DFT results

- CuTi5 (Cmmm): HSE volume per atom 16 Å³ per atom
- Ag2HfZn3 (P4/mmm): GGA-PBEsol volume per atom 16 Å³ per atom
- sodium antimony disulfide (Pm): WC volume per atom 23 Å³ per atom [experimental value: NaSbS2 (P-1): volume 23.95 Å³/atom (diffraction)]
- SnGe2 (Pnnm): r²SCAN volume per atom 23 Å³ per atom
- SnIn4Sb (P4/mmm): GGA-PBEsol volume per atom 26 Å³ per atom
- Sc3As2S (Immm), under 10 GPa pressure: r²SCAN volume per atom 18 Å³ per atom
- HfRhCuAl (F-43m): HISS volume per atom 15 Å³ per atom
- Au2RbPTe4 (I222): GGA-PBEsol volume per atom 33 Å³ per atom
- indium monotelluride (Fm-3m), uniaxially strained by -1% along [111]: HISS volume per atom 30 Å³ per atom [experimental value: unstrained InTe (Fm-3m): volume 29.22 Å³/atom (diffraction)]
- MgCdHg2Se4 (Cm): LDA volume per atom 27 Å³ per atom
- LiRuP2O6 (R3): HSE (remark: doubtful: it relaxed to a cell whose proportions differ from the given one's by over 8%) volume per atom 20 Å³ per atom
- InPd3 (Pm-3m), uniaxially strained by -1.6% along [110]: r²SCAN volume per atom 16 Å³ per atom